TaSnHf2InRb4O12 (P3m1) by r²SCAN => average volume per atom 14 Å^3/atom
Re2WBa2O12 (P-1) by r²SCAN => average volume per atom 18 Å^3/atom
Cu3PSe4 (copper selenophosphate) (P-43m) by r²SCAN+rVV10 => average volume per atom 20 Å^3/atom [experiment: Cu3PSe4 (Pmn21): volume 20.45 Å³/atom (diffraction)]
CdTa36Si17C18 (P-6m2) by r²SCAN => average volume per atom 14 Å^3/atom
cubic perovskite cesium magnesium fluoride by r²SCAN+rVV10 => average volume per atom 14 Å^3/atom
Ga7Ir3Nb20 (Pm) by r²SCAN => average volume per atom 17 Å^3/atom
FeSi7H6 (P-43m) by r²SCAN => average volume per atom 12 Å^3/atom
RbCu(OH)4 (C2/m) by r²SCAN+rVV10 => average volume per atom 11 Å^3/atom
Ti6Sr2N9 (P-31m) by r²SCAN => average volume per atom 12 Å^3/atom
Cu2BiBS4 (I-4) by HSE => average volume per atom 19 Å^3/atom
ordered In0.2Ga0.8As0.9P0.1 (P1) by r²SCAN+rVV10 => average volume per atom 23 Å^3/atom
NiCo2Ge3 (Cmmm) by r²SCAN => average volume per atom 14 Å^3/atom